First-principles data

According to PBEsol+DMFT, FeC2N2SeS (Cm) (remark: not the ground state) has a calculated E_gap of 1.73 eV. According to DFT-r2SCAN, NaLuO2 (P6_3/mmc) (+1% uniaxial strain along [1-100]) (remark: without LO-TO splitting) has a highest optical phonon frequency at Γ of 516 cm-1. According to rev-vdW-DF2, TlRhF6 (R-3) has a conduction-band effective mass of 1.04 m_0. According to DFT-r2SCAN, Ba4Hg2BiAsSb2 (Pm) has a mean As NN distance of 2.673 Å and a mean Bi NN distance of 3.050 Å. According to DFT-HSE06, BaSnF6 (R-3m) has a crystal density of 4.974 g cm⁻³, a mean nearest-neighbour distance of 2.079 Å, an a-axis lattice constant of 7.559 Å, a lattice parameter c of 7.490 Å and an average distance from the Sn site to its 6 nearest neighbors of 1.974 Å. According to evGW@r2SCAN, KTlS3 (Cmc2_1) (+2.25% shear strain between [001] and [010]) has a calculated E_gap of 2.41 eV. According to DFT-PBEsol, ZnNi2Cu3 (P6/mmm) has a bulk modulus of 153 GPa. According to DFT-HSE06, scheelite-type ZrSiO4 (+0.8% biaxial strain in the (001) plane) has a calculated lowest direct band-gap energy E_dir of 6.057 eV, a strain energy of 1.965 meV per atom and a mean in-plane normal stress in the tension-positive convention of 3.988 GPa. At the DFT-r2SCAN level, Na2Zn2GeSn (P-6m2) shows a formation energy from the elements of -0.08 eV atom⁻¹. At the PET-MAD-S 1.6 (machine-learned potential) level, RbLiS (F-43m) shows an atomic volume of 29.9 Å³ per atom. Measurements on RbLiS (P4/nmm) find a volume of 23.67 Å³/atom (diffraction). According to DFT-r2SCAN, Co5In (P-62m) (remark: doubtful: the result may have an error that comes from the set-up or the analysis) has a lowest optical-branch frequency at the BZ center (negative for an imaginary mode) of -173.7 cm-1. At the DFT-PBEsol level, Ti2Se (P6_3/mmc) shows an atomic volume of 16.9 Å³ per atom. As measured, Ti2Se (Pnnm) has a volume of 16.46 Å³/atom (diffraction).